DFT results

r2SCAN+rVV10 run on CuAlCOCl4 in P-1 finished: cell volume per atom = 23 Å³ per atom; vs observed: volume = 24.41 Å³/atom (298 K, diffraction)
r2SCAN+rVV10 run on C15H13BrO5S in P-1 finished: cell volume per atom = 10 Å³ per atom
r²SCAN run on Ba2Pd2Zn in C2/c finished: cell volume per atom = 26 Å³ per atom
r²SCAN run on In2P4SnZn in I-42m finished: cell volume per atom = 24 Å³ per atom
r²SCAN run on RbPbIO6 in P6322 finished: cell volume per atom = 18 Å³ per atom
r²SCAN run on LaFeIn in C2/m finished: cell volume per atom = 24 Å³ per atom
r²SCAN run on Ga3Pd4Y2Zn in P-4m2 finished: cell volume per atom = 18 Å³ per atom
r²SCAN run on MnSe3SrZn in Cmcm finished: cell volume per atom = 24 Å³ per atom
r2SCAN+rVV10 run on SrScAs in I4/mmm finished: cell volume per atom = 26 Å³ per atom
r²SCAN run on Al9Cu2Sr3 in Immm finished: cell volume per atom = 21 Å³ per atom
r²SCAN run on RbGdCu2P2 in P-3m1 finished: cell volume per atom = 21 Å³ per atom
r²SCAN run on EuHfO3 in Imma finished: cell volume per atom = 14 Å³ per atom
r2SCAN+rVV10 run on C5H8O5Zn in P2_1/c finished: cell volume per atom = 9 Å³ per atom; vs observed: volume = 9.11 Å³/atom (294 K, diffraction)
r²SCAN run on Al3IrNb2 in P6_3/mmc finished: cell volume per atom = 15 Å³ per atom
r2SCAN+rVV10 run on Fr2KScBr6 in Fm-3m finished: cell volume per atom = 37 Å³ per atom
r2SCAN+rVV10 run on HPRb in P1 finished: cell volume per atom = 28 Å³ per atom
r²SCAN run on Co5Ni2Rh2 in P-1 finished: cell volume per atom = 12 Å³ per atom
r²SCAN run on SrPd7Sn2P2 in C2/m finished: cell volume per atom = 19 Å³ per atom
r2SCAN+rVV10 run on BrNpSe in Pmmn finished: cell volume per atom = 33 Å³ per atom
r²SCAN run on BRe3 in Cmcm finished: cell volume per atom = 12 Å³ per atom; vs observed: volume = 12.21 Å³/atom (diffraction)
r²SCAN run on Co5Y2Zn5 in Pmmm finished: cell volume per atom = 15 Å³ per atom
r²SCAN run on CuScZr in C2/m finished: cell volume per atom = 19 Å³ per atom
r2SCAN+rVV10 run on As2Ba4Sb in I-42d finished: cell volume per atom = 37 Å³ per atom
r²SCAN run on CuFePdPt in I-4m2 finished: cell volume per atom = 14 Å³ per atom
r2SCAN+U run on O6PuU2 in Immm finished: cell volume per atom = 14 Å³ per atom
r²SCAN run on Mo3TiV4 in P4/mmm finished: cell volume per atom = 15 Å³ per atom
r²SCAN run on Ba5Sr in Cmmm finished: cell volume per atom = 65 Å³ per atom
r2SCAN+U run on Ni2O4Zn in I4_1/a finished: cell volume per atom = 10 Å³ per atom
r²SCAN run on Mg3Rh4Zr in P4/mmm finished: cell volume per atom = 15 Å³ per atom
r2SCAN+rVV10 run on C22H16Cd3N30S6 in P-1 finished: cell volume per atom = 13 Å³ per atom
r²SCAN run on NaCaAs in Pnma finished: cell volume per atom = 24 Å³ per atom
r²SCAN run on Ni15ZnGe4 in P4/mmm finished: cell volume per atom = 11 Å³ per atom